PBE predicts that Zr<sub>2</sub>Al [P6/mmm, #191] has a volume of 20.8 Å3/atom. r2SCAN+rVV10 predicts that Tl<sub>2</sub>PtI<sub>4</sub>Cl<sub>2</sub> [P4<sub>2</sub>/mnm, #136] has a volume of 33.0 Å3/atom. HSEsol gives K2Se3 [Cmc21] a volume of 29.7 Å3/atom. When K2Se3 (Cmc21) is measured, the volume is 30.89 Å³/atom (diffraction). r2SCAN gives SrHgF<sub>4</sub> [I4<sub>1</sub>/amd, #141] a net magnetization of 0.00 μB per atom. r2SCAN+rVV10 predicts that potassium hexabromostannate(IV) [R-3, #148] has a density ρ of 3.90 g/cm³, a decomposition energy (negative if stable) of 7 meV per atom and a cohesive energy (E<sub>coh</sub>) of 2.93 eV atom⁻¹. Experiment gives K2SnBr6 (phase not stated) a density of 3.783 g/cm³. PBE predicts that ErV<sub>2</sub>B<sub>6</sub> [P6/mmm, #191] has a density ρ of 6.89 g/cm³, a decomposition energy (negative if stable) of 20 meV per atom and a N(E<sub>F</sub>) of 0.28 per eV per atom. r2SCAN+D4 predicts that La2SeS2 [Pnma] (gap: HSE06, wavelength: 589, thickness: 500) has a theoretical E<sub>P</sub> at the smallest direct gap of 0.00 eV. r2SCAN+rVV10 predicts that RbBe<sub>2</sub>F<sub>5</sub> [P321, #150] has a net magnetization of 0.00 μB per atom.